First-principles data

Y6Ni23 in Fm-3m by r2SCAN => maximum local magnetic moment 0.58 μB, magnetization 0.19 T, Fermi-level spin polarization magnitude 49 %, ferromagnetic stabilization energy relative to the lowest competing magnetic order 12 meV per magnetic atom
antiperovskite Mg3BiN by HSE06 => computed band gap Eg 1.28 eV
Y17Zr2N21 in P4/mmm by r2SCAN => mean specific surface energy of the Wulff polyhedron 0.56 J/m2, Wulff area fraction of the main facet family 65 %, flatness of the Wulff polyhedron 3.8, degree of elongation of the equilibrium particle shape 1, sphericity of the Wulff shape 0.66, formation energy E_f of 5 nm NPs -1.737 eV atom⁻¹
GeSi6N4 in P21 by HSE06 => computed min. direct gap 2.87 eV, computed band gap including spin-orbit coupling 2.06 eV
Zr2AlGe2Sb in Cmcm by a learned potential, on slabs that it relaxed and DFT didn't => average surface energy of the equilibrium crystal shape from slabs relaxed with a machine-learned potential rather than DFT 1.38 J/m2, fractional contribution of the dominant facet family to the Wulff surface area, using MLFF-relaxed rather than DFT-relaxed slabs 33 %, Wulff shape flatness (MLIP-relaxed slabs, no DFT relaxation) 1.47, Wulff shape elongation (MLIP-relaxed slabs, no DFT relaxation) 1.05, Wulff shape sphericity (MLIP-relaxed slabs, no DFT relaxation) 0.91
Al2VO4 in Imma by r2SCAN => volume 9.6 Å3/atom
PbTi15O32 in P-4m2 by r2SCAN => K0 190 GPa
Ba4Se3 in R-3m by r2SCAN+rVV10 => volume 41.5 Å3/atom
Sc2RuTe2 in I-42d, (100) surface by r2SCAN => specific surface energy 0.80 J/m2
VBO4 in I-4 by HSE06 => computed band gap Eg 4.50 eV
In2Al3P5 in Cmc21, Si_P by the study of a defect (r2SCAN, against HSE06's band edges) => mid-gap defect formation energy in the most favourable chemical-potential limit 1.06 eV
Rb2Zn3O4 in C2/c by the study of doping limits (r2SCAN, against HSE06's band edges) => p-type dopability limit above the valence band edge 0.31 eV, n-type Fermi-level pinning position below the conduction band edge -0.25 eV
Hf3PdGe3 in C2/m by r2SCAN => net magnetic moment μ 0.00 μB/atom
Cs3KCo2W2N7 in Cmcm by r2SCAN (remark: the magnetic order is undecided) => maximum local magnetic moment 2.17 μB, magnetization 0.00 T, Fermi-level spin polarization magnitude 0.00 %
Zr6Pb3C4 in R3m by r2SCAN => shear elastic modulus 72 GPa, E-modulus 177 GPa
Mn11NiP23N in P1 by r2SCAN => net magnetic moment μ 0.00 μB/atom
Ba4O3(O2) in R-3m by r2SCAN => ρ 5.54 g/cm^3, E_hull (compound itself excluded from the hull) 155 meV/atom, cohesive energy 4.86 eV atom⁻¹
LaNdWO6 in I41cd by r2SCAN => ΔHf -3.23 eV atom⁻¹
Ba4IrO6 in R-3c by r2SCAN+rVV10 => ρ 7.37 g/cm^3, E_hull (compound itself excluded from the hull) -12 meV/atom, cohesive energy 5.51 eV atom⁻¹
TaNi4IrCuTe2 in C2/m, (100) surface by r2SCAN (remark: on (100), next to Cu) => r²SCAN barrier height Eb for dissociative chemisorption of gaseous H2O 1.74 eV, activation barrier Ea for H2O(ads) dissociation calculated with the r2SCAN functional 2.14 eV, transition-state (TS) energy for H2O splitting at the r2SCAN level 1.74 eV, r2SCAN final-state (FS) energy of H2O split into neighbouring adsorbates 1.05 eV
MgRh2Sn2 in P-3m1, (10-11) surface by r2SCAN => specific surface energy 1.21 J/m2
CoNi2 in Immm, (110) surface by BEEF-vdW, on RPBE's structures => energy of adsorption Ead of oxygen at the BEEF-vdW level 0.03 eV
CaY2HfCON2 in P4/nmm by r2SCAN => K0 167 GPa
nickel monogermanide (NiGe) in Pm-3m by r2SCAN => volume 12.7 Å3/atom [experimental value: NiGe (Pnma): volume 13.40 Å³/atom (diffraction)]